Calculated properties

[DFT (LDA)] rhombohedral bismuth triiodide: m_e* = 0.54 mₑ
[DFT (LDA)] rhombohedral NiPtF6 (R-3), neutral H at an interstitial site (H_{i}), periodic cell with 32 atoms: total magnetic moment per cell = 7.001 Bohr magnetons, maximum site-projected spin moment = 1.520 Bohr magnetons
[DFT-PBEsol] tetragonal Pb2SnTiO6 (P4mm), neutral Pb-site vacancy (V_{Pb}), periodic cell with 40 atoms: average outward breathing displacement of the defect's nearest neighbours = 0.186 Å, maximum change in position of a host atom = 0.518 Å
[DFT-PBE] tetragonal Cs2FI (P4/mbm): computed E_g = 3.12 eV
[DFT-PBE] TaW, (010) film, about 12 Å thick ({110} on the underlying cubic axes), with Mo for the outermost Ta: mean nearest-neighbor separation = 2.723 Å, distance between the outermost atomic planes = 9.057 Å, distance from a substituted site to the nearest host atom in the film = 2.714 Å
[DFT-PBEsol] Heusler Co2FeGe, (110)-oriented surface, t_film = 4.0 Å: work function = 4.73 eV
[rVV10] CrSBr (Pmmn), sheet, 1 layer: cleavage energy = 0.31 J/m^2
[DFT-PBE] 4H-silver (P6_3/mmc), (0001)-oriented surface, t_film = 7.3 Å: surface formation energy = 0.71 J/m^2 [measured: Ag (Fm-3m): mean surface energy 1.13 J/m²]
[DFT-PBEsol] rhombohedral SnGeSeTe (R3m), (11-20)-oriented surface, t_film = 6.3 Å: electron affinity = 4.22 eV
[DFT-PBE] MnP-type IrSi (Pnma): cell length a = 5.572 Å, lattice constant b = 3.286 Å, lattice constant c = 6.300 Å, ρ_calc = 12.68 g/cm³, mean nearest-neighbor separation = 2.425 Å, shortest interatomic distance d_min = 2.425 Å [measured: a = 5.546 Å (powder, on the paper's own axes), density 13.067 g/cm³ (MnP type, X-ray density)]
[PBE+D3] monoclinic Sb2GaAl2As5 (Cm): formation energy per atom = -0.11 eV/atom
[MACE-MPA-0 (machine-learned potential)] beta-silicon carbide, neutral Si-site vacancy (V_{Si}), supercell of 32 atoms, under carbon-rich conditions: formation energy = 5.58 eV